First-principles data

PBE run on hexagonal carbon dioxide [P6322, #182] finished: mean atomic volume = 9.0 Å^3/atom [experiment: CO2 (Pa-3): volume = 14.82 Å³/atom (150 K, diffraction)]
LAK run on SnGeSSe, sheet, +1% in-plane biaxial strain finished: calculated VBM–CBM gap = 1.44 eV
r²SCAN run on orthorhombic LiBa2Fe3O6 [Fmmm, #69] finished: magnetic moment = 0.00 Bohr magnetons per atom
HSE06@PBE run on cubic Y2O3 [Ia-3], -2% biaxial strain in the (001) plane finished: calculated VBM–CBM gap = 5.84 eV [experiment: unstrained Y2O3 (Ia-3): band gap = 5.6 eV (approximate value)]
PBEsol run on GeZr2O6 [Immm], at 4 GPa finished: mean atomic volume = 10.2 Å^3/atom
PBE run on monoclinic Si3C2 [Cm, #8] finished: near-Fermi-level density of states (DOS, window half-width ≈ 0.2 eV) = 0.152 states/eV per atom
r²SCAN run on AgGaTe2 [I-42d] finished: mean atomic volume = 30.6 Å^3/atom [experiment: volume = 29.51 Å³/atom (diffraction)]
r²SCAN run on trigonal Fe2Ni [P-3m1, #164] finished: magnetic moment = 2.07 Bohr magnetons per atom